Within GGA-PBEsol, Mg7CaSe8 [#216] is found to have a polycrystalline shear modulus in the Voigt-Reuss-Hill approximation of 11.84 GPa, a Hill Young's modulus EH of 32.69 GPa, a c11 of 54.64 GPa, a c12 of 41.09 GPa, a c44 of 17.20 GPa and a highest Gamma-point phonon wavenumber of the calculated cell of 303.2 cm-1. Within GGA-PBEsol, ScSrTe3 [#12] is found to have a polycrystalline shear modulus in the Voigt-Reuss-Hill approximation of 12.95 GPa, a Hill Young's modulus EH of 33.69 GPa, a highest Gamma-point phonon wavenumber of the calculated cell of 216.3 cm-1, a Voigt-Reuss-Hill Poisson ratio ν_VRH of 0.301, a longitudinal acoustic velocity (polycrystalline average) of 3.054 km s⁻¹ and a polycrystalline shear wave velocity of 1.630 km s⁻¹. Ni2BaSi2 [#12] was studied in MACE-MPA-0 (machine-learned potential), where its polycrystalline shear modulus in the Voigt-Reuss-Hill approximation equals 39.75 GPa, its Hill Young's modulus EH equals 100.6 GPa, its Voigt-Reuss-Hill Poisson ratio ν_VRH equals 0.266, its longitudinal acoustic velocity (polycrystalline average) equals 4.934 km s⁻¹, its polycrystalline shear wave velocity equals 2.787 km s⁻¹ and its θD from elastic constants equals 339.0 K. Zn2Cd2Se3Te [#6] was studied in Stillinger-Weber (force field), where its polycrystalline shear modulus in the Voigt-Reuss-Hill approximation equals 30.34 GPa, its Hill Young's modulus EH equals 77.94 GPa, its Voigt-Reuss-Hill Poisson ratio ν_VRH equals 0.284, its longitudinal acoustic velocity (polycrystalline average) equals 4.233 km s⁻¹, its polycrystalline shear wave velocity equals 2.324 km s⁻¹ and its θD from elastic constants equals 258.4 K. AgSr2As [#225] was studied in GGA-PBEsol, where its polycrystalline shear modulus in the Voigt-Reuss-Hill approximation equals 27.73 GPa, its Hill Young's modulus EH equals 68.33 GPa, its c11 equals 89.79 GPa, its c12 equals 18.84 GPa, its c44 equals 23.51 GPa and its Voigt-Reuss-Hill Poisson ratio ν_VRH equals 0.232. Within GGA-PBEsol, In2Ag2SeS3 [#5] is found to have a polycrystalline shear modulus in the Voigt-Reuss-Hill approximation of 15.72 GPa, a Hill Young's modulus EH of 43.38 GPa, a highest Gamma-point phonon wavenumber of the calculated cell of 307.8 cm-1, a ΔE_mix vs. I-42d AgInSe2 and I-42d AgInS2 of 1.740 meV atom⁻¹, a Voigt-Reuss-Hill Poisson ratio ν_VRH of 0.379 and a longitudinal acoustic velocity (polycrystalline average) of 3.934 km s⁻¹. Within PET-OMat-S (machine-learned potential), HgMgLi2N2 [#160] is found to have a polycrystalline shear modulus in the Voigt-Reuss-Hill approximation of 48.40 GPa, a Hill Young's modulus EH of 121.7 GPa, a c11 of 143.1 GPa, a c12 of 38.26 GPa, a c13 of 68.30 GPa and a c33 of 117.1 GPa. Mo3TaCN [#8] was studied in PET-OMat-S (machine-learned potential), where its polycrystalline shear modulus in the Voigt-Reuss-Hill approximation equals 80.08 GPa, its Hill Young's modulus EH equals 217.3 GPa, its Voigt-Reuss-Hill Poisson ratio ν_VRH equals 0.357, its longitudinal acoustic velocity (polycrystalline average) equals 5.761 km s⁻¹, its polycrystalline shear wave velocity equals 2.719 km s⁻¹ and its θD from elastic constants equals 391.0 K. GaZnCoAg [#216] was studied in MACE-MPA-0 (machine-learned potential), where its polycrystalline shear modulus in the Voigt-Reuss-Hill approximation equals 20.98 GPa, its Hill Young's modulus EH equals 59.35 GPa, its c11 equals 122.7 GPa, its c12 equals 111.6 GPa, its c44 equals 46.71 GPa and its Voigt-Reuss-Hill Poisson ratio ν_VRH equals 0.414. MgGeO3 [R32] was studied in GGA-PBEsol, where its polycrystalline shear modulus in the Voigt-Reuss-Hill approximation equals 103.0 GPa, its Hill Young's modulus EH equals 260.7 GPa, its c11 equals 323.2 GPa, its c12 equals 130.7 GPa and its c13 equals 101.3 GPa. Rb2PdClF2Br [Amm2] was studied in PET-MAD-S 1.6+D3(BJ) (machine-learned potential), where its polycrystalline shear modulus in the Voigt-Reuss-Hill approximation equals 12.14 GPa, its Hill Young's modulus EH equals 30.92 GPa, its highest Gamma-point phonon wavenumber of the calculated cell equals 474.4 cm-1, its ΔE_mix vs. Amm2 Rb2PdF3Br and Amm2 Rb2PdCl3Br equals 2.883 meV atom⁻¹, its Voigt-Reuss-Hill Poisson ratio ν_VRH equals 0.273 and its longitudinal acoustic velocity (polycrystalline average) equals 3.056 km s⁻¹. Ti3Zn2Ge [P4/mmm] was studied in PET-OMat-S (machine-learned potential), where its polycrystalline shear modulus in the Voigt-Reuss-Hill approximation equals 41.19 GPa, its Hill Young's modulus EH equals 109.6 GPa, its c11 equals 154.8 GPa, its c12 equals 74.95 GPa, its c13 equals 88.07 GPa and its c33 equals 155.9 GPa. Within r²SCAN, Al2B3N4P [#44] is found to have a polycrystalline shear modulus in the Voigt-Reuss-Hill approximation of 185.9 GPa, a Hill Young's modulus EH of 444.4 GPa, a Voigt-Reuss-Hill Poisson ratio ν_VRH of 0.195, an empirical-model Hv of 28.07 GPa and a longitudinal acoustic velocity (polycrystalline average) of 12.23 km s⁻¹. Within MACE-MPA-0 (machine-learned potential), Sn2Si3C4Ge [#119] is found to have a polycrystalline shear modulus in the Voigt-Reuss-Hill approximation of 58.54 GPa, a Hill Young's modulus EH of 153.1 GPa, a c11 of 219.0 GPa, a c12 of 55.66 GPa, a c13 of 111.8 GPa and a c33 of 201.9 GPa. NiIr2Ta [#123] was studied in PET-OMat-S (machine-learned potential), where its polycrystalline shear modulus in the Voigt-Reuss-Hill approximation equals 143.3 GPa, its Hill Young's modulus EH equals 364.9 GPa, its c11 equals 407.0 GPa, its c12 equals 186.9 GPa, its c13 equals 205.2 GPa and its c33 equals 407.3 GPa. GaCu2BTeSe3 [#1] was studied in PET-MAD-S 1.6 (machine-learned potential), where its polycrystalline shear modulus in the Voigt-Reuss-Hill approximation equals 34.50 GPa, its Hill Young's modulus EH equals 88.63 GPa, its highest Gamma-point phonon wavenumber of the calculated cell equals 513.9 cm-1, its ΔE_mix vs. I-4 Cu2GaBSe4 and I-4 Cu2GaBTe4 equals 15.38 meV atom⁻¹, its Voigt-Reuss-Hill Poisson ratio ν_VRH equals 0.284 and its longitudinal acoustic velocity (polycrystalline average) equals 4.453 km s⁻¹. Within SevenNet-0 (machine-learned potential), Mo3Nb3Ge2Si [#189] is found to have a polycrystalline shear modulus in the Voigt-Reuss-Hill approximation of 36.65 GPa, a Hill Young's modulus EH of 102.4 GPa, a c11 of 219.5 GPa, a c12 of 147.1 GPa, a c13 of 145.7 GPa and a c33 of 178.1 GPa. Within PET-OMat-S (machine-learned potential), GaCd2PN4 [#31] is found to have a polycrystalline shear modulus in the Voigt-Reuss-Hill approximation of 69.18 GPa, a Hill Young's modulus EH of 178.8 GPa, a Voigt-Reuss-Hill Poisson ratio ν_VRH of 0.292, a longitudinal acoustic velocity (polycrystalline average) of 6.159 km s⁻¹, a polycrystalline shear wave velocity of 3.336 km s⁻¹ and a θD from elastic constants of 474.5 K. RaSe2 [C2/c] was studied in GGA-PBEsol, where its polycrystalline shear modulus in the Voigt-Reuss-Hill approximation equals 10.01 GPa, its Hill Young's modulus EH equals 27.27 GPa, its highest Gamma-point phonon wavenumber of the calculated cell equals 220.5 cm-1, its Voigt-Reuss-Hill Poisson ratio ν_VRH equals 0.362, its longitudinal acoustic velocity (polycrystalline average) equals 2.732 km s⁻¹ and its polycrystalline shear wave velocity equals 1.272 km s⁻¹. Within N12, NbAsP [#12] is found to have a polycrystalline shear modulus in the Voigt-Reuss-Hill approximation of 107.4 GPa, a Hill Young's modulus EH of 263.8 GPa, a Voigt-Reuss-Hill Poisson ratio ν_VRH of 0.228, a longitudinal acoustic velocity (polycrystalline average) of 6.697 km s⁻¹, a polycrystalline shear wave velocity of 3.978 km s⁻¹ and a θD from elastic constants of 518.2 K. GeSi7C8 [F-43m] was studied in PET-OMAD-S (machine-learned potential), where its polycrystalline shear modulus in the Voigt-Reuss-Hill approximation equals 169.4 GPa, its Hill Young's modulus EH equals 399.9 GPa, its c11 equals 363.1 GPa, its c12 equals 131.1 GPa, its c44 equals 218.3 GPa and its Voigt-Reuss-Hill Poisson ratio ν_VRH equals 0.180. rock-salt BaO [Fm-3m] was studied in PET-OMAD-S (machine-learned potential), where its polycrystalline shear modulus in the Voigt-Reuss-Hill approximation equals 38.11 GPa, its Hill Young's modulus EH equals 97.32 GPa, its c11 equals 132.6 GPa, its c12 equals 42.67 GPa, its c44 equals 34.13 GPa and its Voigt-Reuss-Hill Poisson ratio ν_VRH equals 0.277. Experiment gives it a shear modulus of 35.4 GPa, a C11 of 125.7 GPa (single crystal, 293 K, ultrasonic), a C12 of 48.1 GPa (single crystal, 293 K, ultrasonic), a C44 of 34.4 GPa (rocksalt) and a Poisson's ratio of 0.297 (isotropic average of measured elastic constants). Within SevenNet-0 (machine-learned potential), Hg3S2Se [#160] is found to have a polycrystalline shear modulus in the Voigt-Reuss-Hill approximation of 11.48 GPa, a Hill Young's modulus EH of 31.78 GPa, a c11 of 61.94 GPa, a c12 of 40.27 GPa, a c13 of 33.57 GPa and a c33 of 72.08 GPa. Within GGA-PBEsol, Hg3Cd2SSeTe3 [#8] is found to have a polycrystalline shear modulus in the Voigt-Reuss-Hill approximation of 14.46 GPa, a Hill Young's modulus EH of 39.23 GPa, a highest Gamma-point phonon wavenumber of the calculated cell of 259.4 cm-1, a ΔE_mix vs. Cm Cd5SSeTe3 and Cm Hg5SSeTe3 of -2.656 meV atom⁻¹, a Voigt-Reuss-Hill Poisson ratio ν_VRH of 0.356 and a longitudinal acoustic velocity (polycrystalline average) of 3.029 km s⁻¹.